Task: estimate the PBEsol result for 1T-MnLi2O2 (under uniaxial strain of +1.5% in the [0001] direction) (remark: without LO-TO splitting).
Answer: ω_max(Γ) 567 cm-1

Q: What does SevenNet-0 (machine-learned potential) give for CoMnAs4 (P2/m) (remark: without LO-TO splitting)?
A: The ω_max(Γ) is 273 cm-1.

Task: estimate the rev-vdW-DF2 result for 1T-TiSe2 (P-3m1) (remark: without LO-TO splitting).
Answer: ω_max(Γ) 298 cm-1

Task: estimate the PBEsol result for AsAlNSb (P3m1) (lattice fixed to that of InAlNSb) (remark: without LO-TO splitting).
Answer: ω_max(Γ) 631 cm-1

Q: What does MACE-MPA-0 (machine-learned potential) give for Y4PbSrO8 (Amm2) (remark: without LO-TO splitting)?
A: The ω_max(Γ) is 552 cm-1.

Q: What does PET-MAD-S 1.6 (machine-learned potential) give for In2GaPAs2 (I-4m2) (remark: without LO-TO splitting)?
A: The ω_max(Γ) is 310 cm-1.

Q: What does PBEsol give for ordered HgS0.5Se0.25Te0.25 (P3m1) (remark: without LO-TO splitting)?
A: The ω_max(Γ) is 255 cm-1.

Q: What does PBE give for VC (Fm-3m) (lattice fixed to that of NbC) (remark: without LO-TO splitting)?
A: The ω_max(Γ) is 279 cm-1.

Q: What does PET-OMAD-S+D3(BJ) (machine-learned potential) give for Li2PBiO6 (R3) (remark: without LO-TO splitting)?
A: The ω_max(Γ) is 717 cm-1.

As measured, unstrained NbKO3 (R3m) has a highest zone-centre phonon of 600 cm⁻¹ (A1(TO) frequency).
Task: estimate the PET-OMAD-S (machine-learned potential) result for rhombohedral NbKO3 (under uniaxial strain of -2.4% in the [11-20] direction) (remark: without LO-TO splitting).
Answer: ω_max(Γ) 593 cm-1

Task: estimate the PET-OMat-S (machine-learned potential) result for Ta6ZrC7 (R-3m) (remark: without LO-TO splitting).
Answer: ω_max(Γ) 654 cm-1

Q: What does PET-OMat-S (machine-learned potential) give for Ti2V3Ge3 (P6_3/mcm) (remark: without LO-TO splitting)?
A: The ω_max(Γ) is 411 cm-1.

Task: estimate the PET-OMat-S (machine-learned potential) result for ordered Hf0.5Ti0.5TaO4 (Cmm2) (remark: without LO-TO splitting).
Answer: ω_max(Γ) 697 cm-1

Task: estimate the PBE result for ordered Mg0.5Hg0.5Se (R3m) ((0001) plane strained biaxially by -0.8%) (remark: without LO-TO splitting).
Answer: ω_max(Γ) 260 cm-1

Task: estimate the PET-OMat-S+D3(BJ) (machine-learned potential) result for ordered Sc0.5Ga0.25Al0.25N (P4/mmm) (remark: without LO-TO splitting).
Answer: ω_max(Γ) 736 cm-1

Q: What does PBEsol give for ordered MgSn0.5Ge0.5O3 (R3) (external pressure of 4 GPa) (remark: without LO-TO splitting)?
A: The ω_max(Γ) is 669 cm-1.

Q: What does MACE-MPA-0 (machine-learned potential) give for GaPt2Co2Ge (P-6m2) (remark: without LO-TO splitting)?
A: The ω_max(Γ) is 215 cm-1.

Q: What does MACE-MPA-0 (machine-learned potential) give for HfAl2BaO6 (I-42m) (remark: without LO-TO splitting)?
A: The ω_max(Γ) is 680 cm-1.

Q: What does LDA give for AlInNSb (P3m1) (under uniaxial strain of -1% in the [0001] direction) (remark: without LO-TO splitting)?
A: The ω_max(Γ) is 674 cm-1.

Task: estimate the WC result for a sheet of Zn2PBr (remark: without LO-TO splitting).
Answer: ω_max(Γ) 379 cm-1

Task: estimate the MACE-MPA-0 (machine-learned potential) result for ordered Ga0.5In0.5CuO2 (P-3m1) (remark: without LO-TO splitting).
Answer: ω_max(Γ) 658 cm-1

In the lab, TaS2 (2H, P63/mmc) shows a highest zone-centre phonon of 404 cm⁻¹ (single crystal, 300 K, Raman spectroscopy).
Task: estimate the PBE+D3(BJ) result for 1T-TaS2 (remark: without LO-TO splitting).
Answer: ω_max(Γ) 376 cm-1

Q: What does MACE-MPA-0 (machine-learned potential) give for Rh2LuAs2 (P4/nmm) (remark: doubtful: it relaxed to a cell whose proportions differ from the given one's by over 8%; without LO-TO splitting)?
A: The ω_max(Γ) is 264 cm-1.

Task: estimate the PBEsol result for Co3Mn (Pm-3m) (lattice fixed to that of MnZn3) (remark: without LO-TO splitting).
Answer: ω_max(Γ) 225 cm-1